Nb3N2 in R-3c was studied in r2SCAN, where its volume equals 12 Å^3/atom. TiO in P-62m was studied in r2SCAN, where its volume equals 10 Å^3/atom. When TiO (Fm-3m) is measured, the volume is 9.11 Å³/atom (diffraction). YPtCu in Cmcm was studied in r2SCAN, where its volume equals 19 Å^3/atom. Within r2SCAN, SrMnN2 in P2_1/c is found to have a volume of 14 Å^3/atom. Within r2SCAN+U, LaCu2O4 in C2/c is found to have a volume of 12 Å^3/atom. Ba3NiO4 in R-3c was studied in HSE06, where its volume equals 18 Å^3/atom. Zn2Ge2As3P in C2 was studied in r2SCAN, where its volume equals 22 Å^3/atom. ordered In0.125Ga0.875As in F-43m was studied in r2SCAN, where its volume equals 23 Å^3/atom.